DFT results

Task: estimate the PBE result for Hf2ZrTi2N5 (space group Imm2, #44) ((100) in-plane biaxial strain of +1.6%).
Answer: mean atomic volume 11.3 Å3/atom

Task: estimate the SCAN result for NiGe (space group F-43m, #216) (remark: doubtful: it includes the strain energy of another functional's geometry).
Answer: heat of formation 0.30 eV per atom

Task: estimate the PBE result for Ta3V7Si6 (space group P-62m, #189).
Answer: highest spin moment of any atom 0.000 μB

Q: What does HSEsol give for MgZn5Se3Te3 (space group P3m1, #156) (in the unit cell of CdZn5Se3Te3)?
A: The calculated direct gap Eg,dir is 1.538 eV.

Task: estimate the LDA result for GeC3O8 (space group C2) (+2% uniaxial strain along [100]).
Answer: reciprocal of the direction-averaged inverse hole effective mass 1.931 m0

Q: What does CHGNet 0.3.0+D3(BJ) (machine-learned potential) give for TiO2 (space group P6222, #180) (pressurized to 6 GPa)?
A: The mean atomic volume is 18.3 Å3/atom.
As measured, TiO2 (P42/mnm) at ambient pressure has a volume of 10.41 Å³/atom (diffraction).

Task: estimate the PBE result for Pb2ZrTiO6 (space group R3m, #160).
Answer: density ρ 7.778 g cm⁻³, mean nearest-neighbour distance 2.063 angstrom, unit cell dimension a 5.777 angstrom, c-axis lattice parameter 14.39 angstrom and shortest interatomic distance involving Pb 2.466 angstrom

Task: estimate the PET-OMat-S (machine-learned potential) result for Mn6FeCu (space group Pm-3, #200) (remark: without LO-TO splitting).
Answer: ω_max(Γ) 290 cm⁻¹

Q: What does MACE-MPA-0 (machine-learned potential) give for LaBiAl2O6 (space group I-42m, #121)?
A: The mean atomic volume is 11.2 Å3/atom.

Q: What does r2SCAN give for Cs2KMn2O4 (space group Cmcm)?
A: The highest spin moment of any atom is 3.500 μB.

Q: What does HSE06 give for an ultrathin sheet of MnBi2Te4?
A: The calculated E_gap is 1.47 eV.

Task: estimate the r2SCAN result for IrCo3Si4 (space group R3, #146).
Answer: bulk modulus K 249 GPa

Q: What does PBEsol give for In (space group I4/mmm, #139)?
A: The D(E) averaged from about 0.2 eV below to about 0.2 eV above EF is 0.472 states/eV per atom, the mean Fermi velocity ⟨vF⟩ is 14.82 10⁵ m/s, the elastic constant C11 is 41.92 GPa, the elastic constant C12 is 47.68 GPa, the elastic constant C13 is 42.46 GPa and the elastic constant C33 is 44.64 GPa.
As measured, it has a C11 of 45.35 GPa (tetragonal, single crystal, 300 K, adiabatic), a C12 of 40 GPa (single crystal), a C13 of 40.5 GPa (single crystal, 293 K) and a C33 of 44.4 GPa (single crystal, 293 K).

Q: What does PBE+D3(BJ) give for CaSnO3 (space group R-3) (at 6 GPa)?
A: The mean atomic volume is 13.1 Å3/atom.
As measured, CaSnO3 (R-3) at ambient pressure has a volume of 13.29 Å³/atom (diffraction).

Q: What does PBEsol give for C15 CaPd2?
A: The density ρ is 7.633 g cm⁻³, the mean nearest-neighbour distance is 2.844 angstrom, the unit cell dimension a is 7.607 angstrom and the average of the 6 shortest interatomic distances from the Pd site is 2.690 angstrom.
In experiments on it, a = 7.652 Å (C15).

Q: What does PBEsol give for Ga5AlP3Sb3 (space group R3, #146) (in the unit cell of Ga5AlAs3Sb3)?
A: The D(E) averaged from about 0.4 eV below to about 0.4 eV above EF is 0.080 states/eV per atom.